DFT results

ordered Sn0.4Ge0.2Si0.4 (R-3m, No. 166), under biaxial strain of +1.6% in the (0001) plane, other dimensions fixed | DFT-PBEsol (remark: without LO-TO splitting) | highest zone-center phonon frequency 380 cm⁻¹
gallium(III) antimonide (Pa-3, No. 205) | DFT-PBEsol (remark: without LO-TO splitting) | highest zone-center phonon frequency 202 cm⁻¹ [expt.: GaSb (F-43m): highest zone-centre phonon = 226 cm⁻¹ (by Raman scattering, on a bulk sample)]
Cs2TlCl3 (Immm), +1.5% biaxial strain in the (001) plane | DFT-PBEsol (remark: without LO-TO splitting) | highest zone-center phonon frequency 128 cm⁻¹
InGa2AlN2As2 (Pm, No. 6), P = 2 GPa | DFT-PBEsol (remark: without LO-TO splitting) | highest zone-center phonon frequency 582 cm⁻¹
Sr2CaS3 (P-3m1, No. 164) | DFT-PBEsol (remark: without LO-TO splitting) | highest zone-center phonon frequency 289 cm⁻¹
InAlBP3 (Cm) | PBEsol+D3 (remark: without LO-TO splitting) | highest zone-center phonon frequency 703 cm⁻¹
Mg3CdTe4 (P-43m), -0.5% uniaxial strain along [111] | DFT-PBEsol (remark: without LO-TO splitting) | highest zone-center phonon frequency 268 cm⁻¹
Y2AgAuTe (P-6m2, No. 187) | MACE-MPA-0 (machine-learned potential) (remark: without LO-TO splitting) | highest zone-center phonon frequency 182 cm⁻¹
Ti3ReNi2 (P4/mmm, No. 123), uniaxial [100] strain of +3% | DFT-PBEsol (remark: without LO-TO splitting) | highest zone-center phonon frequency 311 cm⁻¹
alpha-diarsenic tritelluride, under biaxial strain of +1% in the (001) plane | PET-MAD-S 1.6+D3(BJ) (machine-learned potential) (remark: without LO-TO splitting) | highest zone-center phonon frequency 198 cm⁻¹ [expt.: unstrained As2Te3 (alpha, monoclinic, C2/m): highest zone-centre phonon = 200 cm⁻¹ (powder, 300 K, Raman spectroscopy)]
In3GaP3Sb (R3m, No. 160), uniaxial [1-100] strain of +3% | DFT-PBEsol (remark: without LO-TO splitting) | highest zone-center phonon frequency 343 cm⁻¹
ZnPS3 (C2/m, No. 12) | DFT (LDA) (remark: without LO-TO splitting) | highest zone-center phonon frequency 561 cm⁻¹ [expt.: highest zone-centre phonon = 577.8 cm⁻¹ (295 K, Raman)]
titanium monosilicide (P63/mmc, No. 194) | DFT-PBEsol (remark: without LO-TO splitting) | highest zone-center phonon frequency 436 cm⁻¹
ordered Zr2Si0.75Ge0.25 (P422, No. 89) | hybrid DFT (HSE06) (remark: without LO-TO splitting) | highest zone-center phonon frequency 334 cm⁻¹
Sc3Sb2Se (Immm), -3.6% uniaxial strain along [100] | hybrid DFT (HSE06) (remark: without LO-TO splitting) | highest zone-center phonon frequency 254 cm⁻¹
BaPdP (P63/mmc, No. 194) | PET-MAD-S 1.6 (machine-learned potential) (remark: without LO-TO splitting) | highest zone-center phonon frequency 250 cm⁻¹
Al5N2As3 (R3m, No. 160), constrained to the Ga5N2As3 lattice | DFT-PBEsol (remark: without LO-TO splitting) | highest zone-center phonon frequency 654 cm⁻¹
ordered Mg0.5Cd0.5S (R3m, No. 160), P = 3 GPa | DFT (r2SCAN) (remark: without LO-TO splitting) | highest zone-center phonon frequency 367 cm⁻¹
CoBiSe (Pmn21, No. 31) | DFT (r2SCAN) (remark: without LO-TO splitting) | highest zone-center phonon frequency 253 cm⁻¹
ordered Mg0.75Zn0.25Se (P-43m, No. 215), P = 10 GPa | DFT-PBEsol (remark: without LO-TO splitting) | highest zone-center phonon frequency 362 cm⁻¹
rhombohedral trinickel carbide, uniaxial [11-20] strain of +1% | DFT-PBEsol (remark: without LO-TO splitting) | highest zone-center phonon frequency 705 cm⁻¹
Pb6Bi3IBr2 (C2/m, No. 12) | DFT (r2SCAN) (remark: without LO-TO splitting) | highest zone-center phonon frequency 98 cm⁻¹
BaAuSn (P63/mmc, No. 194), under biaxial strain of +1.5% in the (11-20) plane, other dimensions fixed | hybrid DFT (HSE06) (remark: without LO-TO splitting) | highest zone-center phonon frequency 139 cm⁻¹
diyttrium tritelluride (R-3c, No. 167) | DFT-PBEsol (remark: without LO-TO splitting) | highest zone-center phonon frequency 185 cm⁻¹
PbGe3Si (Imm2, No. 44), uniaxial [010] strain of +1.5% | PET-MAD-S 1.6 (machine-learned potential) (remark: without LO-TO splitting) | highest zone-center phonon frequency 432 cm⁻¹
K2TlBiI4Br2 (P1, No. 1) | MACE-MPA-0+D3(BJ) (machine-learned potential) (remark: without LO-TO splitting) | highest zone-center phonon frequency 128 cm⁻¹
CsRb2Br3 (P-3m1, No. 164), constrained to the CsRb2Cl3 lattice | hybrid DFT (HSE06) (remark: without LO-TO splitting) | highest zone-center phonon frequency 123 cm⁻¹
argutite (germanium(IV) oxide) | r2SCAN+D3(BJ) (remark: without LO-TO splitting) | highest zone-center phonon frequency 864 cm⁻¹ [expt.: highest zone-centre phonon = 870 cm⁻¹ (rutile, single crystal, nonpolarized backscattering Raman)]
ZrNbZn6 (P4/mmm) | DFT-PBEsol (remark: without LO-TO splitting) | highest zone-center phonon frequency 236 cm⁻¹
InGa5N6 (P3m1) | DFT-PBEsol (remark: without LO-TO splitting) | highest zone-center phonon frequency 717 cm⁻¹
TiMo5Ge2 (P-4m2, No. 115) | DFT-PBEsol (remark: without LO-TO splitting) | highest zone-center phonon frequency 347 cm⁻¹
FeSi2 (P4/mmm) | DFT (r2SCAN) (remark: without LO-TO splitting) | highest zone-center phonon frequency 559 cm⁻¹